Computed values

We ran DFT-LDA on Pt₄Ni [I4/mmm] and found that its DOS near EF (about ±0.2 eV) is 1.718 states/eV per atom and its largest on-site spin moment is 0.355 μ_B.

When ordered Hf₀.₅Ti₀.₅Zr₂Si₂ [P4/m] (-1% biaxial strain in the (001) plane) is calculated with DFT (PBEsol), the DOS near EF (about ±0.2 eV) is 0.880 states/eV per atom, the E(ε) − E(0) is 2.921 meV atom⁻¹ and the avg. in-plane stress (+ = tension) is -2.719 GPa.

When Hf₂NbGe₂ [P4/mbm] is calculated with optB88-vdW, the DOS near EF (about ±0.2 eV) is 0.436 states/eV per atom.

When Ta₇Ir [Im3̄m] is calculated with optB86b-vdW, the DOS near EF (about ±0.2 eV) is 0.917 states/eV per atom, the shear modulus (VRH average) is 54.45 GPa, the isotropic Young's modulus in the Voigt–Reuss–Hill (VRH) scheme is 151.1 GPa, the elastic constant C11 is 314.5 GPa, the elastic constant C12 is 177.9 GPa and the elastic constant C44 is 46.75 GPa.

We ran hybrid DFT (HSE06) on Sn₅C₄O [Immm] and found that its DOS near EF (about ±0.2 eV) is 0.118 states/eV per atom.

When TiCo₄Ge₃ [I4/mmm] is calculated with AM05, the DOS near EF (about ±0.2 eV) is 0.952 states/eV per atom, the spin polarization near EF is -48.59 % and the largest on-site spin moment is 0.600 μ_B.

When W3Au [Pm-3n] (-1.6% uniaxial strain along [111]) is calculated with DFT (PBEsol) (remark: doubtful), the DOS near EF (about ±0.2 eV) is 0.606 states/eV per atom and the E(ε) − E(0) is 1.334 meV atom⁻¹.

When CeSi2 [I41/amd] (on the lattice of PuSi2) is calculated with DFT-LDA, the DOS near EF (about ±0.2 eV) is 1.422 states/eV per atom.

We ran DFT (PBEsol) on LaAgAsF [P4/nmm] and found that its DOS near EF (about ±0.2 eV) is 0.029 states/eV per atom.

When niobium (Nb) [Im3̄m] (-3% uniaxial strain along [001], other dimensions held) is calculated with LAK, the DOS near EF (about ±0.2 eV) is 1.483 states/eV per atom, the mean magnitude of the group velocity on the Fermi surface is 5.615 10⁵ m/s, the E(ε) − E(0) is 14.08 meV atom⁻¹ and the σ (uniaxial, tension positive) is -7.418 GPa.

We ran DFT-LDA on Mg₂HfGa [P4/mmm] and found that its DOS near EF (about ±0.2 eV) is 0.430 states/eV per atom and its mean magnitude of the group velocity on the Fermi surface is 5.166 10⁵ m/s.

When La₂Au₆Tl [P3̄m1] is calculated with DFT (r2SCAN), the DOS near EF (about ±0.2 eV) is 0.435 states/eV per atom, the shear modulus (VRH average) is 18.55 GPa, the isotropic Young's modulus in the Voigt–Reuss–Hill (VRH) scheme is 52.02 GPa, the elastic constant C11 is 102.7 GPa, the elastic constant C12 is 70.39 GPa and the elastic constant C13 is 83.33 GPa.

When PdZn [Pmmn] is calculated with PBEsol+SOC, the DOS near EF (about ±0.2 eV) is 0.326 states/eV per atom.

When In₂Al₃N₃P₂ [R3m] is calculated with DFT (PBEsol), the DOS near EF (about ±0.2 eV) is 0.093 states/eV per atom.

When Co₃AgAl₄ [P4/mmm] (at 3 GPa) is calculated with DFT (r2SCAN), the DOS near EF (about ±0.2 eV) is 0.445 states/eV per atom.

We ran DFT-LDA on UGe2 [Cmmm] and found that its DOS near EF (about ±0.2 eV) is 1.758 states/eV per atom, its spin polarization near EF is 51.50 % and its largest on-site spin moment is 1.164 μ_B. In the lab, it shows an ordered moment of 1.4 μB (orthorhombic, for U, quoted from earlier experiment).